{"formula": "intermetallic Al₃ZnIn₂", "sg": "No. 123", "xc": "optB88-vdW", "remark": "doubtful", "density of states within about 0.2 eV of the Fermi energy [states/eV per atom]": 0.400}
{"formula": "InAlGa₂P₂Bi₂", "sg": "No. 38", "xc": "HSE", "mean atomic volume [Å³/atom]": 27.1}
{"formula": "L12 HfPt3", "sg": "Pm-3m", "case": "-2.25% biaxial strain in the (001) plane", "xc": "r2SCAN+D3(BJ)-ATM+SOC", "density of states within about 0.2 eV of the Fermi energy [states/eV per atom]": 0.056, "energy difference ΔE with respect to the unstrained lattice [meV per atom]": 21.62, "average in-plane stress (σxx + σyy)/2 (tensile > 0) [GPa]": -10.10}
{"formula": "indium gallium aluminum phosphide In₃Ga₂Al₂P₇", "sg": "No. 160", "xc": "GGA-PBEsol", "bulk modulus [GPa]": 76}
{"formula": "scandium indium gallium nitride Sc₃InGa₂N₆", "sg": "No. 156", "xc": "r2SCAN+SOC", "orientationally averaged effective hole mass (harmonic average) [m_e]": 0.516}
{"formula": "Sr₂Cd₄AlInSi₂", "sg": "No. 5", "case": "at 1.5 gigapascals", "xc": "HSE", "calculated E_gap [eV]": 0.00}
{"formula": "GeS₂", "sg": "No. 152", "case": "(0001)-plane biaxial strain: -0.75%", "experimental value": "unstrained GeS2 (β (low-temperature form)): density 2.99 g/cm³", "xc": "HSE", "a-axis lattice constant [Å]": 5.869, "length of lattice vector c [Å]": 7.024, "theoretical density [g/cm3]": 3.251, "nearest-neighbor distance averaged over all atoms [Å]": 2.226, "min. Ge–1NN distance [Å]": 2.226, "maximum first-shell Ge–neighbour separation r_max [Å]": 2.237}
{"formula": "calcium lead bromide CaPb₂Br₆", "sg": "No. 12", "xc": "r2SCAN+rVV10", "a-axis lattice constant [Å]": 17.48, "lattice constant b [Å]": 4.350, "length of lattice vector c [Å]": 7.878, "theoretical density [g/cm3]": 5.179, "nearest-neighbor distance averaged over all atoms [Å]": 2.921, "lattice parameter β (conventional cell) [deg]": 90.06}
{"formula": "rubidium gold silver selenide Rb₂AuAgSe₂", "sg": "No. 12", "xc": "PET-OMAD-S (machine-learned potential)", "mean atomic volume [Å³/atom]": 35.3}
{"formula": "intermetallic PtMn", "sg": "No. 123", "case": "uniaxial strain ε = +0.8% along [001]", "experimental value": "unstrained PtMn (P4/mmm): volume 14.66 Å³/atom (diffraction)", "xc": "HSE", "mean atomic volume [Å³/atom]": 15.3}
{"formula": "HfZrTiTeS₅", "sg": "No. 1", "xc": "rVV10", "E_f [eV/atom]": -1.45}
{"formula": "KNaCu2Se2", "sg": "P-3m1", "case": "-3% biaxial strain in the (0001) plane, other dimensions held", "xc": "HSE", "calculated smallest valence-to-conduction band gap at the same k-point [eV]": 1.310, "energy difference ΔE with respect to the unstrained lattice [meV per atom]": 20.80, "average in-plane stress (σxx + σyy)/2 (tensile > 0) [GPa]": -5.392}
{"formula": "RbMoTeO₆", "sg": "No. 149", "xc": "PBEsol+DMFT", "calculated E_gap [eV]": 0.00}
{"formula": "MgCd₃SSe₃", "sg": "No. 160", "case": "(0001)-plane biaxial strain: +1%", "xc": "PET-OMat-S (machine-learned potential)", "lowest zone-center optical phonon frequency (negative if imaginary) [cm-1]": 30.32}
{"formula": "KNa2Au3SbP", "sg": "R3m", "case": "-0.8% biaxial strain in the (0001) plane", "xc": "r²SCAN", "(0001) out-of-plane strain [%]": 0.675}
{"formula": "Mn4GaAl", "sg": "Cmmm", "case": "-1.2% biaxial strain in the (001) plane", "xc": "r2SCAN+rVV10", "mean atomic volume [Å³/atom]": 11.1}
{"formula": "intermetallic Zn₂GaAl₂", "sg": "No. 10", "xc": "r²SCAN", "mean distance d_avg of the 13 nearest atoms from the Zn site [Å]": 2.927}
{"formula": "zirconium molybdenum nitride ZrMoN", "sg": "No. 129", "case": "uniaxial strain ε = -0.5% along [110]", "xc": "GGA-PBEsol", "density of states within about 0.2 eV of the Fermi energy [states/eV per atom]": 0.423, "unscreened plasma energy averaged over polarisation directions [eV]": 5.180, "product of resistivity and electron mean free path, averaged over directions [10⁻¹⁶ Ω m²]": 11.53, "energy difference ΔE with respect to the unstrained lattice [meV per atom]": 0.490, "axial stress under uniaxial loading (tensile positive) [GPa]": -2.401}
{"formula": "Na₂In₂OSe₃", "sg": "No. 5", "case": "with the lattice vectors of Na₂Ga₂OSe₃", "xc": "MACE-MPA-0+D3(BJ) (machine-learned potential)", "remark": "without LO-TO splitting", "highest Γ-point phonon frequency [cm-1]": 566}
{"formula": "intermetallic LaCu", "sg": "No. 166", "case": "with the lattice vectors of SrCu", "xc": "r²SCAN", "nearest-neighbor distance averaged over all atoms [Å]": 2.781, "mean distance d_avg of the 6 nearest atoms from the La site [Å]": 3.080}
{"formula": "Zr3Pt2NiGa3", "sg": "P-62m", "xc": "HSE", "density of states within about 0.2 eV of the Fermi energy [states/eV per atom]": 0.178}
{"formula": "scandium oxide ScO₂", "sg": "No. 12", "case": "uniaxial strain ε = -1.5% along [100]", "xc": "r²SCAN", "remark": "without LO-TO splitting", "highest Γ-point phonon frequency [cm-1]": 969}
{"formula": "manganese cadmium chloride MnCdCl₂", "sg": "No. 12", "xc": "GGA-PBEsol", "G_Hill [GPa]": 5.99, "VRH Young's modulus [GPa]": 15.55, "highest Γ-point phonon frequency of the simulation cell [cm-1]": 259.5, "largest on-site spin moment [μ_B]": 4.308, "Poisson's ratio νH in the Hill approximation": 0.298, "speed of sound (longitudinal, polycrystalline) [km s⁻¹]": 2.269}
{"formula": "hafnium nickel germanide Hf₆NiGe₂", "sg": "No. 189", "xc": "PET-OMAD-S (machine-learned potential)", "remark": "without LO-TO splitting", "highest Γ-point phonon frequency [cm-1]": 226}